DFT results

LDA run on Tl₂CdZnF₆ (P4/mmm, no. 123) finished: computed band gap = 3.35 eV
SCAN+rVV10 run on YTi2AlC (P4/mmm) finished: volume = 17.1 Å3/atom
PBEsol run on CdHg₃S₂Te₂ (Amm2, no. 38) finished: formation enthalpy = -0.22 eV/atom
HSE06 run on CaSrSTe (R3m, no. 160) (remark: doubtful: it includes the strain energy of another functional's geometry) finished: formation enthalpy = -2.04 eV/atom
HSE06 run on CsKRb₂Li₄Te₄ (I4mm, no. 107), -1.5% biaxial strain parallel to (001) finished: computed band gap = 3.08 eV
PBEsol run on MgZn2O3 (P3m1), at 5 GPa finished: lowest zone-centre optic mode frequency (negative when imaginary) = 78.17 cm-1, mean phonon thermal conductivity κph at a temperature of 300 K = 34.76 W/mK, κL perpendicular to c at 300 K = 38.06 W/mK, c-axis component of the lattice thermal conductivity tensor at 300 K = 28.16 W/mK, mean κ_lat of the monoisotopic crystal at T = 300 K = 37.73 W/mK
HSE06 run on La₆Al₂CO (Fm-3m, no. 225) (remark: doubtful: it includes the strain energy of another functional's geometry) finished: formation enthalpy = -0.91 eV/atom
r2SCAN run on BaAuO₂ (C2/m, no. 12) finished: average Ba-site bond length (6 nearest neighbors) = 2.730 Å
HSE06 run on Ag2CdZrTe4 (I-42m) finished: computed band gap = 1.28 eV
r2SCAN run on InHfF5 (Imm2) (remark: without LO-TO splitting) finished: highest phonon wavenumber at q = 0 (without LO–TO splitting) = 599 cm-1
EAM (force field) run on Ti₂MoNi (P4/mmm, no. 123) finished: Voigt–Reuss–Hill shear modulus = 59.96 GPa, Hill Young's modulus EH = 157.3 GPa, C11 = 199.7 GPa, C12 = 112.6 GPa, C13 = 117.7 GPa, C33 = 164.9 GPa
GFN1-xTB (tight binding) run on rhombohedral graphite (carbon), [11-20] axis strained uniaxially by -2% finished: volume = 8.4 Å3/atom [measured: unstrained C (R-3m): volume = 8.74 Å³/atom (diffraction)]
SevenNet-0 (machine-learned potential) run on MnIn (P6/mmm, no. 191), [11-20] axis strained uniaxially by -1% finished: volume = 19.7 Å3/atom
PBEsol run on Na3PTe4 (I-43m) finished: isotropic aggregate VP = 2.514 km/s, shear sound speed (polycrystalline) = 1.207 km/s, Debye temperature from elastic constants = 131.4 K
r2SCAN run on NaYAs₂O₇ (C2, no. 5), [100] axis strained uniaxially by -1% finished: computed minimum direct band gap = 4.674 eV
r2SCAN+D3(BJ) run on K3CuO2 (Ibam) finished: computed minimum direct band gap = 1.975 eV